DFT results

formula; space group; case; theory; result; experiment
In₂Cs₃I₅; C2/m; -; HSEsol; calculated electronic band gap 3.11 eV; -
GaRh₂B₂; I4/mmm; -; r2SCAN-L; average volume per atom 11.2 A^3/atom; -
Sn4S7Se; R3m; -; PBEsol; effective mass of electrons 0.39 m₀; -
Zn₄MgO₅; I4/mmm; biaxially strained by +1.5% in the (100) plane, cell otherwise fixed; HSE06; calculated Eg (direct) 3.824 eV; Zn0.8Mg0.2O (alloy, Fm-3m): smallest direct gap 4.73 eV (film, abstract says band gap)
As2Se3; C2/m; -3% uniaxial strain along [100]; LDA; calculated Eg (direct) 0.515 eV; unstrained As2Se3 (phase not stated): smallest direct gap 2.2 eV (single crystal, optical absorption and photoconduction)
PbGaAlS4; P4/nbm; -; PBEsol; B0 43 GPa; -
half-Heusler IrHfSb; F4̄3m; -; vdW-DF2; average volume per atom 22.8 A^3/atom; -
SnSi₂; I4₁/amd; -; r2SCAN; average volume per atom 24.6 A^3/atom; -